Computed values

Formula  Symmetry  System  Method  Result  experiment
monoclinic Li4YTaO6  C2  -  SevenNet-0 (machine-learned potential)  formation energy -2.66 eV/atom  -
face-centered cubic cobalt  -  -  DFT (PBE)  elastic constant C12 189.7 GPa; elastic constant C44 156.8 GPa; largest spin moment on one atom 1.687 μB; Poisson's ratio (Hill average) 0.302; longitudinal speed of sound in a polycrystal 6.367 km/s; transverse speed of sound in a polycrystal 3.389 km/s  C12 = 160 GPa (298 K), C44 = 92 GPa (298 K), Poisson's ratio = 0.337 (β (fcc), 298 K); Co (P63/mmc): longitudinal speed of sound = 5.73 km/s (298 K); Co (cubic close-packed (fcc), nanocrystalline, Fm-3m): ordered moment = 1.8 μB (film, 21.6 nm, for Co, 300 K, SQUID magnetometry); Co (fcc + hcp): transverse speed of sound = 2.98 km/s (polycrystal, cast, mixed 33% fcc and 67% hcp)
β-silicon nitride  -  -2.4% biaxial strain in the (10-10) plane  DFT (PBEsol)  static dielectric constant 8.3  unstrained Si3N4 (β, P63/m): static permittivity = 7.9 (ceramic, 298 K)
cubic Ba2ZrPbO6  Fm-3m  -2% biaxial strain in the (001) plane  PBE+rVV10L  electron effective mass 0.37 m_e  -